DFT results

Formula, Space group, System, Method, Remark, Result, observed
Bi₂Te₃, "R3̄m, No. 166", "2D form, 3 layers", PBE+D3, -, electron affinity 4.59 eV, Bi2Te3 (R-3m): electron affinity 5.2 eV
YPO₄, -, "(100)-oriented slab, about 10 Å thick, with Se for the outermost O", WC, -, electron affinity 2.69 eV, -
TaIrO4, Pmn21, "Sb substituting for Ta, 25% Sb", r2SCAN, -, density of states N(E) averaged over approximately EF ± 0.4 eV 0.262 states/eV per atom, -
NaC, "Immm, No. 71", -, r2SCAN, -, unit-cell parameter a 4.123 Å; b lattice parameter 5.400 Å; lattice constant c 6.320 Å; D_calc 1.652 g/cm3; mean NN distance 1.922 Å; average distance from Na to its 7 nearest neighbors 2.720 Å, "a = 4.189, b = 5.386, c = 6.401 Å (diffraction, on the paper's own axes); NaC (I41/acd): density 1.58 g/cm³ (288 K)"
ordered Hf₀.₅Ti₀.₅SSe, "P2/m, No. 10", "2D form, 1 layer", WC, -, electron affinity 5.49 eV, -
Sr₂N(112̄0) surface, "R3̄m, No. 166", 9.5 Å film, PET-OMat-S (machine-learned potential), -, surface energy γ 0.45 J/m2, -
Ge₃N₄, "I4̄3d, No. 220", -, PBEsol, doubtful, enthalpy of formation -0.16 eV per atom, "Ge3N4 (phase not stated): formation enthalpy -67 kJ/mol, or -0.099 eV/atom (298 K)"
CdZn3Se3Te, Cm, -, SevenNet-0 (machine-learned potential), -, enthalpy of formation -0.61 eV per atom, -
LiPd, "P6̄m2, No. 187", "neutral Pd vacancy (V_Pd), 36-atom cell", PBE, -, density of states N(E) averaged over approximately EF ± 0.4 eV 0.323 states/eV per atom, -
Mn₃NiF₈, "P2/m, No. 10", "neutral F vacancy (V_F) (site 3 of 4), 24-atom cell", PBEsol, -, mean radial displacement of the defect's first coordination shell (positive outward) -0.105 Å; maximum host-atom displacement 0.256 Å, -
LiCrSSe, R3m, "(11-20) surface, 7.2 Å film", AM05, -, largest local magnetic moment (spin contribution) 2.706 μ_B, -
In4Ga3BAl2Sb10, C2, -, PBEsol, -, volume 29.7 Å³ per atom, -
CaGe₂, "P3̄m1, No. 164", -, PBE, -, volume 23.7 Å³ per atom, -
PdPtSi2, Pmn21, -, PBE, -, enthalpy of formation -0.61 eV per atom, -
rock-salt AgCl, -, -, PBEsol, -, unit-cell parameter a 5.445 Å; D_calc 5.898 g/cm3; mean NN distance 2.722 Å; min. internuclear distance 2.722 Å, "a = 5.558 Å (rock salt), density 5.5 g/cm³ (cerargyrite, NaCl type)"
Li₃In(100) surface, "I4/mmm, No. 139", 4.2 Å film, PBE, -, workfunction 3.15 eV, -
BiSbSe₂Te, "R3̄m, No. 166", "2D form, 2 layers", PBE+D3(BJ), -, VBM depth below vacuum 5.42 eV, -
BaSrTa2N2O4, I-42m, -, PBE, -, volume 13.7 Å³ per atom, -
SrAg2Si2, I4/mmm, "As substituting for Si, 1 in 10", PBE, -, density of states N(E) averaged over approximately EF ± 0.4 eV 0.297 states/eV per atom, -
SnGeO4, Cmmm, "neutral Sn-on-Ge antisite, 24-atom cell", PBE, -, mean radial displacement of the defect's first coordination shell (positive outward) 0.108 Å; maximum host-atom displacement 0.130 Å, -
Zn4Si3GeN8, P1, "C substituting for N (site 6 of 8), 1 in 16", PBEsol, -, net magnetic moment of the simulation cell (spin only) 0.999 μ_B; largest local magnetic moment (spin contribution) 0.276 μ_B, -
ordered GeTe₀.₇₅S₀.₂₅, -, 2D form, SCAN, -, VBM depth below vacuum 4.45 eV, -
NbSSe, "Pm, No. 6", "substitutional Bi impurity at the Nb site (Bi_Nb) (next to 2 S and 4 Se), 25% Bi", r2SCAN+D3(BJ), -, unit-cell parameter a 6.143 Å; b lattice parameter 3.533 Å; lattice constant c 6.622 Å; mean dopant-site bond length (CN = 6) 2.798 Å; relative change in mean atomic volume 8.423 %, -
ZnS, "Cm, No. 8", "substitutional In impurity at the Zn site (In_Zn) (site 3 of 6), 1 in 18", PBE, "doubtful: the moment doesn't fit the electron count, so bands are partly filled on this k-mesh", net magnetic moment of the simulation cell (spin only) 0.875 μ_B; largest local magnetic moment (spin contribution) 0.228 μ_B, -
double perovskite Sr₂CoReO₆(100) surface, -, 11.2 Å film, PBE, not the ground state, surface energy γ 0.88 J/m2, -
ordered Ga₀.₄Al₀.₆P₀.₄As₀.₆(100) surface, "Imm2, No. 44", 4.0 Å film, PBE+D3(BJ), doubtful: it includes the strain energy of another functional's geometry, surface energy γ 0.80 J/m2, -
ordered GeS₀.₅Se₀.₂₅Te₀.₂₅, "Pm, No. 6", -, LDA, -, bulk modulus B 40 GPa, -
ZrCoH₃(100) surface, "Cmcm, No. 63", 3.5 Å film, PBE, -, density of states N(E) averaged over approximately EF ± 0.2 eV 0.365 states/eV per atom; spin polarisation of the electronic states near the Fermi level -2.06 %; largest local magnetic moment (spin contribution) 1.159 μ_B, -
L11 NiCu(101̄0) surface, -, 4.3 Å film, PBEsol, doubtful, largest local magnetic moment (spin contribution) 0.567 μ_B, -
ordered Sn₀.₅Si₀.₅O₂, "Cmmm, No. 65", "neutral O vacancy (V_O) (3-fold site), 24-atom cell, from the pure elements", PBE, doubtful: it includes the strain energy of another functional's geometry, defect formation enthalpy ΔHf 3.51 eV, -
Ta2WN3, P-62m, "(10-10) surface, 13.4 Å film", PET-MAD-S 1.6 (machine-learned potential), -, surface energy γ 2.97 J/m2, -
Ba₃AlAs₃, "Cmce, No. 64", -, PBEsol, -, unit-cell parameter a 19.72 Å; b lattice parameter 6.815 Å; lattice constant c 13.21 Å, "a = 19.854, b = 6.864, c = 13.285 Å (200 K, diffraction, on the paper's own axes)"